Computed values

crystal	space group	system	method	remark	result	experiment
MgCu2GeSe3Te	Cm	-	r²SCAN	-	hole mass (harmonic mean over directions) 0.242 m_e	-
ordered MgTe0.75Se0.25	Pm-3m, No. 221	-	HSE06	doubtful: it includes the strain energy of another functional's geometry	energy of mixing from MgSe and MgTe in the Fm-3m structure 40.03 meV/atom	-
CGe4Si	P3m1, No. 156	-	PET-OMat-S (machine-learned potential)	-	volume 19.2 Å³ per atom	-
silver hexathiohypodiphosphate	Imm2, No. 44	-	r²SCAN	-	calculated band gap 0.00 eV	-
Al2Ga3InP6	P3m1, No. 156	-	GFN1-xTB (tight binding)	without LO-TO splitting	highest zone-center phonon 392 cm⁻¹	-
Al2B2Ga2P3Sb3	C2, No. 5	-	LAK	doubtful: it includes the strain energy of another functional's geometry	energy of mixing from GaAlBP3 and GaAlBSb3 in the Imm2 structure 70.36 meV/atom	-
GaGeKS2Se2	C2, No. 5	-	AK13	doubtful	electron effective mass 2.85 electron masses	-
LiScSe2	R-3m, No. 166	-	PET-OMAD-S (machine-learned potential)	-	elastic constant C44 23.57 GPa; Poisson's ratio (Hill average) 0.237; longitudinal speed of sound in a polycrystal 4.434 km/s; transverse speed of sound in a polycrystal 2.603 km/s; elastic Debye temperature 317.2 K	-
zinc blende magnesium telluride	-	+1.6% isotropic strain within the (001) plane	GGA-PBEsol	-	calculated smallest direct gap 2.235 eV	unstrained MgTe (F-43m): band gap 3.5 eV (quoted in the Experimental column of Table 1)
cubic double perovskite MnO6Sr2W	Fm-3m, No. 225	-	r²SCAN	-	magnetic moment 0.50 μB per atom	-
ordered In1.5Ga0.5NAs	Cm, No. 8	-	PET-MAD-S 1.6+D3(BJ) (machine-learned potential)	-	bulk modulus 92 GPa	-
Al2Ga2O8Ti	C2/m, No. 12	-	r2SCAN+rVV10	-	formation energy -2.87 eV per atom	-
AgCoCuNi	Pmm2, No. 25	-	r²SCAN	-	lattice constant a 2.611 Å; lattice constant b 4.370 Å; lattice constant c 4.451 Å; density 9.452 g/cm³; mean distance to the nearest neighbour 2.521 Å	-
ordered Hf0.2Zr0.8S0.6Se1.4	P3m1, No. 156	-	HSE06+D3(BJ)	-	calculated smallest direct gap 1.619 eV	-
Cu3InSb2	I4/mmm, No. 139	-	HSE06	-	lowest optical phonon at the zone centre (negative if imaginary) -35.45 cm⁻¹	-
ordered LuScS2Br1.5Cl0.5	Fmm2, No. 42	-	optB86b-vdW	doubtful: it includes the strain energy of another functional's geometry	energy of mixing from LuScS2Br2 and LuScS2Cl2 in the Pmm2 structure 2.881 meV/atom	-